First-principles data

Compound; Symmetry; Case; Method; Result; measured
hexagonal Sc3PtGa5; P-62m; -; PBEsol; "lattice constant a 6.634 Å; lattice constant c 4.066 Å; density 7.272 g/cm³; mean distance to the nearest neighbour 2.635 Å"; -
tetragonal La2Lu2SiGeO; I4mm; -; HSE06; calculated band gap 0.00 eV; -
K2AgAuTe2; C2/m; -; PBEsol; hole mass (harmonic mean over directions) 0.587 m_e; -
La4PdPS2; P2/m; -; PET-OMat-S (machine-learned potential); bulk modulus 72 GPa; -
SrCdS2O8; R-3; on the lattice of SrMgS2O8; PBEsol; "elastic constant C33 100.5 GPa; elastic constant C44 48.23 GPa; Poisson's ratio (Hill average) 0.317; longitudinal speed of sound in a polycrystal 5.463 km/s; transverse speed of sound in a polycrystal 2.826 km/s; elastic Debye temperature 415.2 K"; -
cubic titanium disulfide; Fd-3m; -; r²SCAN-L; volume 19.5 Å³/atom; TiS2 (C2/m): volume 39.12 Å³/atom (diffraction)
rhombohedral GdPtAl4Ge2; R-3m; -; HSE06; magnetic moment 0.89 μB/atom; -
orthorhombic Mg2FeO4; Cmmm; parallel spin alignment; LDA; magnetic moment 0.29 μB/atom; -